Calculations on Li2BaSrCl6 (P4/mmm, No. 123) with PET-MAD-S 1.6 (machine-learned potential) yield a lowest optical phonon at the zone centre (negative if imaginary) of -55.89 cm⁻¹.
Calculations on InAlP2 (R3m, No. 160) (on the lattice of GaAlP2) with DFT (PBEsol) yield a lowest optical phonon at the zone centre (negative if imaginary) of 47.61 cm⁻¹, a mean electronic relative permittivity of 9.123, a long-wavelength refractive index (mean over directions) of 3.020 and a birefringence (extraordinary less ordinary index) of 0.047. Experiment gives InAlP2 (alloy, F-43m) a refractive index of 2.9251 (film, at 1735.21 nm, spectroscopic ellipsometry at 1.735 µm).
Calculations on NaSn3 (Pm-3m, No. 221) with AM05 yield a lowest optical phonon at the zone centre (negative if imaginary) of 49.80 cm⁻¹.
With SevenNet-0 (machine-learned potential), we obtain for BaSrZr2O6 (Fm-3m, No. 225) a lowest optical phonon at the zone centre (negative if imaginary) of -131.2 cm⁻¹.
With DFT (PBEsol), we obtain for TiGa3 (Pm-3m, No. 221) (on the lattice of ScGa3) a lowest optical phonon at the zone centre (negative if imaginary) of 123.2 cm⁻¹.
With DFT (r2SCAN), we obtain for monoclinic NaOH (P21/m, No. 11) a lowest optical phonon at the zone centre (negative if imaginary) of -261.0 cm⁻¹, a mean electronic relative permittivity of 2.235 and a long-wavelength refractive index (mean over directions) of 1.495. Measurements on NaOH (orthorhombic, Cmcm) find a refractive index of 1.472 (at 589 nm, greatest principal value).
Calculations on Hf2Ta3C5 (C2/m, No. 12) with PET-MAD-S 1.6 (machine-learned potential) yield a lowest optical phonon at the zone centre (negative if imaginary) of 98.09 cm⁻¹.
With DFT (r2SCAN), we obtain for epsilon-TiH2 (+1.6% biaxial strain in the (001) plane) a lowest optical phonon at the zone centre (negative if imaginary) of 1045 cm⁻¹.
Calculations on ThAl2 (P6/mmm) (+2.4% uniaxial strain along [0001]) with DFT (PBEsol) yield a lowest optical phonon at the zone centre (negative if imaginary) of 137.2 cm⁻¹.
Calculations on CrCl3 (R-3) (on the lattice of CrBr3) with rVV10 yield a lowest optical phonon at the zone centre (negative if imaginary) of 95.40 cm⁻¹.
With EAM (force field), we obtain for Fe3Co2Ni (P4/mmm, No. 123) a lowest optical phonon at the zone centre (negative if imaginary) of 141.5 cm⁻¹.
With PET-OMat-S (machine-learned potential), we obtain for ZrSiC2 (P3m1) a lowest optical phonon at the zone centre (negative if imaginary) of 45.85 cm⁻¹.